DFT results

## F6ScY in Fm-3m
SevenNet-0 (machine-learned potential) results
average volume per atom: 19.0 Å³ per atom

## AgCdCuSiTe4 in I-4
DFT-LDA results
average volume per atom: 28.1 Å³ per atom

## AsCo2SiY in I4mm
DFT (PBEsol) results
average volume per atom: 14.6 Å³ per atom

## AgNaSn2F6 in R3
SevenNet-0 (machine-learned potential) results
average volume per atom: 16.4 Å³ per atom

## AlAu6Mo in P4/mmm
HSE06 hybrid DFT results
remark: not the ground state
average volume per atom: 17.4 Å³ per atom

## Ge3Hf4Si in Pm
PET-MAD-S 1.6 (machine-learned potential) results
average volume per atom: 17.8 Å³ per atom

## CdPb2SnTe4 in R3m
DFT (PBEsol) results
average volume per atom: 31.1 Å³ per atom

## GeO5Sr3 in P-43m, 15 GPa
rigid-ion Morse (force field) results
average volume per atom: 15.0 Å³ per atom

## Ni2Si2Zr in I4/mmm, under uniaxial strain of +1.5% in the [001] direction
MS1 results
average volume per atom: 13.5 Å³ per atom
experimental value: unstrained Ni2Si2Zr (I4/mmm): volume 13.61 Å³/atom (diffraction)

## o-hafnium(IV) oxide in Pca21, under uniaxial strain of -2% in the [010] direction
vdW-DF results
average volume per atom: 11.6 Å³ per atom
experimental value: unstrained HfO2 (P21/c): volume 11.53 Å³/atom (diffraction)

## Ag2CdHfSe2Te2 in Fmm2
MACE-MPA-0 (machine-learned potential) results
average volume per atom: 32.0 Å³ per atom

## Au4BaLa in Cmmm
r2SCAN meta-GGA results
average volume per atom: 26.5 Å³ per atom

## CaH6IrNa in F-43m
r2SCAN meta-GGA results
average volume per atom: 10.3 Å³ per atom

## Cd2Te3Zn in P3m1
AM05 results
average volume per atom: 32.5 Å³ per atom

## Al3AsNP in Imm2, -3% (001) biaxial strain
DFT (PBEsol) results
average volume per atom: 16.6 Å³ per atom

## HfAuIn in F-43m, +1% biaxial strain in the (001) plane
MS0 results
average volume per atom: 21.9 Å³ per atom

## Fe2Ge5Mn4Si in Immm
DFT (PBEsol) results
average volume per atom: 14.1 Å³ per atom

## L12 trinickel aluminide, +3.6% (110) biaxial strain
HISS results
average volume per atom: 11.6 Å³ per atom

## Mg3BN3 (magnesium boronitride) in P63/m, 6 GPa
r2SCAN meta-GGA results
average volume per atom: 9.7 Å³ per atom
experimental value: Mg3BN3 (P63/mmc) at ambient pressure: volume 12.46 Å³/atom (diffraction)

## N4Nb2TaZr in P3m1
MACE-MPA-0 (machine-learned potential) results
average volume per atom: 11.1 Å³ per atom

## Cs2Se4TaTl in I-42m
DFT (PBEsol) results
average volume per atom: 35.8 Å³ per atom

## KLaPbSeTe2 in Cmcm
r2SCAN meta-GGA results
average volume per atom: 38.2 Å³ per atom

## Ba2O3Zn in Immm
rigid-ion Morse (force field) results
average volume per atom: 16.6 Å³ per atom
experimental value: Ba2O3Zn (C2/c): volume 17.36 Å³/atom (diffraction)

## VNb3 in Fm-3m
OFR2 results
average volume per atom: 16.6 Å³ per atom